Task: estimate the r2SCAN result for tetragonal perovskite monostrontium ruthenate (I4/mcm).
Answer: magnetic moment per atom 0.40 μB/atom
When SrRuO3 (orthorhombic distorted perovskite (GdFeO3 type), Pnma) is measured, the saturation moment per atom is 0.28 μB (high-field magnetization).

Q: What does PW91 give for Pd₃RhCoFe₅ (P4mm)?
A: The magnetic moment per atom is 1.82 μB/atom.

Q: What does PBE give for Cu3Au-type Pt₃V(111) (4.5 Å thick film)?
A: The magnetic moment per atom is 0.04 μB/atom.

Q: What does PBE give for a (100)-oriented film of triiron carbide (thickness of about 8 Å, with substitution of the outermost Fe by Os)?
A: The magnetic moment per atom is 1.17 μB/atom.

Task: estimate the PBEsol result for a (001)-oriented film of manganous oxide (thickness of about 11 Å, with substitution of the outermost Mn by Fe).
Answer: magnetic moment per atom 2.06 μB/atom

Q: What does PBEsol give for FeNi(11-20) (R-3m) (7.4 Å thick film)?
A: The magnetic moment per atom is 1.69 μB/atom.

Task: estimate the PBE result for a (111)-oriented film of cobalt metal (thickness of about 8 Å, with substitution of the outermost Co by Pt).
Answer: magnetic moment per atom 0.96 μB/atom

Q: What does PBE give for the (100) surface of rutile CrO2 (P42/mnm) (8.9 Å film)?
A: The magnetic moment per atom is 0.67 μB/atom.

Task: estimate the B3LYP result for InSc₄Gd₃O₁₂ (P3m1).
Answer: magnetic moment per atom 1.05 μB/atom

Q: What does PBE give for CoMnP(010) (Pnma) (3.4 Å thick film)?
A: The magnetic moment per atom is 1.13 μB/atom.

Task: estimate the PBE result for a (100)-oriented film of Ni₃Fe₂ (film thickness ~7 Å, {211}-oriented with respect to the parent cubic axes, Mn in place of the outermost Fe).
Answer: magnetic moment per atom 1.72 μB/atom

Q: What does LDA give for a (001)-oriented film of CuSr₂O₄ (approximately 12 Å thick, indexed in the ordered unit cell, with Ca on the outermost Sr sites)?
A: The magnetic moment per atom is 0.00 μB/atom.

Q: What does PBE give for Ni₂WTi(110) (P4/mmm) (3.7 Å thick film)?
A: The magnetic moment per atom is 0.00 μB/atom.

Q: What does PBEsol give for AlCuCo(110) (F-43m) (7.7 Å thick film)?
A: The magnetic moment per atom is 0.48 μB/atom.

Task: estimate the PBE result for the (010) surface of MnPd4Zn (P21/m) (8.3 Å film) (remark: not the ground state).
Answer: magnetic moment per atom 0.80 μB/atom

Q: What does WC give for the (010) surface of WVO4 (Cmmm) (6.9 Å film)?
A: The magnetic moment per atom is 0.37 μB/atom.